{"compound": "CaMg3Zn(010) surface", "space_group": "P2_1/m", "system": "8.5 Å thick layer", "method": "OFR2", "remark": "doubtful", "density of states within about 0.2 eV of the Fermi level [states/eV per atom]": 0.491}
{"compound": "Fe3CoNi6", "space_group": "P2_1/m", "method": "MEAM (force field)", "lowest optical phonon at the zone centre (negative if imaginary) [cm⁻¹]": 112.8}
{"compound": "MoTe2", "space_group": "P-6m2", "system": "Sc_Mo center (site 2 of 3), 1-in-12 replacement", "method": "rVV10", "remark": "doubtful: the moment doesn't fit the electron count, so bands are partly filled on this k-mesh", "net spin moment of the cell [μB]": 1.756, "largest spin moment on one atom [μB]": 0.552}
{"compound": "Ba2Sr2Zn", "system": "(001) slab, approximately 13 Å thick, indexed in the ordered unit cell, with Eu on the outermost Sr sites", "method": "HSE06", "calculated band gap [eV]": 0.00}
{"compound": "ordered MnAs0.5Sb0.5(11-20) surface", "space_group": "P-6m2", "system": "5.6 Å thick layer", "method": "r2SCAN", "mean distance to the nearest neighbour [Å]": 2.599, "distance between the film's outermost nuclei [Å]": 4.314, "shortest distance between two atoms [Å]": 2.535}
{"compound": "HfMoNi6", "space_group": "P-6m2", "system": "Co_Ni center (site 1 of 2), 1-in-18 replacement", "method": "SevenNet-0 (machine-learned potential)", "substitution energy [eV]": 0.30}
{"compound": "Ta5NbC6", "space_group": "P-3m1", "method": "HSE06", "density of states within about 0.4 eV of the Fermi level [states/eV per atom]": 0.240}
{"compound": "Mg2TiGa", "space_group": "P4/mmm", "system": "Sc_Ti center, 1-in-8 replacement", "method": "HSE06", "substitution energy [eV]": -0.71}
{"compound": "Sn5BiSb4", "space_group": "I4/mmm", "method": "PET-OMat-S (machine-learned potential)", "formation energy [eV/atom]": 0.02}
{"compound": "KLi2LuSb2", "space_group": "P-3m1", "system": "Na_Li center, 1-in-18 replacement", "method": "r2SCAN+D3(BJ)-ATM+SOC", "substitution energy [eV]": 0.45}
{"compound": "CdHg2SeTe2", "space_group": "Cmc2_1", "method": "HSE06", "calculated band gap [eV]": 0.46}
{"compound": "GaAl3N4", "space_group": "Cc", "system": "B substituting for Ga, 1 in 4", "method": "HSE06", "calculated widest gap near the Fermi level [eV]": 4.445, "calculated gap between filled and empty levels [eV]": 4.445, "experiment": "Al0.75Ga0.25N (alloy, wurtzite, P63mc): band gap 5.25 eV (film, 300 K, deep-UV photoluminescence)"}
{"compound": "IrNi3B2(110) surface", "space_group": "C2/m", "system": "10.1 Å thick layer", "method": "HISS", "work function [eV]": 5.20}
{"compound": "MAX-phase Mo2GaC", "system": "Sn_Mo center, 1-in-16 replacement", "method": "HSE12", "density of states within about 0.4 eV of the Fermi level [states/eV per atom]": 0.400}
{"compound": "Lu2O2Se", "space_group": "P63/mmc", "system": "(11-20) surface, 7.4 Å film", "method": "HSE06", "surface energy [J/m2]": 1.03}
{"compound": "Ti2GaN", "space_group": "P63/mmc", "method": "PBEsol", "lattice constant a [Å]": 2.976, "lattice constant c [Å]": 13.21, "experiment": "a = 3.004 Å (hexagonal)"}